We ran r2SCAN meta-GGA on RaCd2Sb2 (space group P-3m1, No. 164) (remark: without LO-TO splitting) and found that its top zone-centre optical mode is 131 1/cm.
We ran r2SCAN meta-GGA on BaY4Ca (space group P4/mmm, No. 123) and found that its mean atomic volume is 38.3 Å^3/atom.
When alpha-germanium(II) telluride (space group R3m, No. 160) ((10-10) plane strained biaxially by -0.8%) is calculated with mBEEF, the E(ε) − E(0) is 0.483 meV per atom and the mean in-plane normal stress in the tension-positive convention is -0.619 GPa.
When CrFe4 (space group I4/mmm) is calculated with SCAN (remark: doubtful), the DOS near E_F (about ±0.2 eV) is 0.641 states/eV per atom, the spin polarization ratio near the Fermi energy is -35.40 % and the maximum site-projected spin moment is 2.649 μ_B.
When YPdLi4 (space group F-43m, No. 216) is calculated with r2SCAN meta-GGA, the mean atomic volume is 17.4 Å^3/atom.
When Mg2AuCu (space group P4/mmm) is calculated with optB88-vdW, the mean atomic volume is 16.9 Å^3/atom.
When TeOF2 (space group P1, No. 1) is calculated with optB86b-vdW (remark: doubtful: it relaxed to a cell whose proportions differ from the given one's by over 8%), the mean atomic volume is 14.9 Å^3/atom. In the lab, TeOF2 (P21) shows a volume of 15.07 Å³/atom (diffraction).
When InGa2Al3As6 (space group P3m1, No. 156) ((0001) plane strained biaxially by +1.5%) is calculated with HSE06 hybrid DFT (remark: without LO-TO splitting), the top zone-centre optical mode is 378 1/cm.
When Ti3RhCo2 (space group P4/mmm, No. 123) is calculated with HSE06 hybrid DFT, the calculated energy gap is 0.00 eV.
We ran GGA-PBEsol on InGa2AlSb4 (space group R3m, No. 160) and found that its mean atomic volume is 30.2 Å^3/atom.
We ran HSE06 hybrid DFT on TaPd2 (space group Immm, No. 71) (remark: doubtful: it includes the strain energy of another functional's geometry) and found that its ΔH_f is -0.58 eV per atom.
When Hf3ZrAl2 (space group P-3m1) is calculated with PBEsol+SOC, the calculated energy gap is 0.00 eV.
When AgCuMgSiSe4 (space group I-4, No. 82) is calculated with GGA-PBEsol (remark: without LO-TO splitting), the top zone-centre optical mode is 397 1/cm.
When HfZn5 (space group Cmmm, No. 65) is calculated with MACE-MPA-0 (machine-learned potential), the mean atomic volume is 15.9 Å^3/atom.
When SrMgF4 (space group I41/a) is calculated with GGA-PBEsol (remark: doubtful: the cell is unstable against strain in DFT), the elastic constant C11 is 100.0 GPa, the elastic constant C12 is 60.14 GPa, the elastic constant C13 is 37.95 GPa, the elastic constant C33 is 91.03 GPa and the elastic constant C44 is 19.55 GPa.
When Hf3LiAl2 (space group P4/mmm, No. 123) is calculated with PET-MAD-S 1.6 (machine-learned potential), the mean atomic volume is 18.7 Å^3/atom.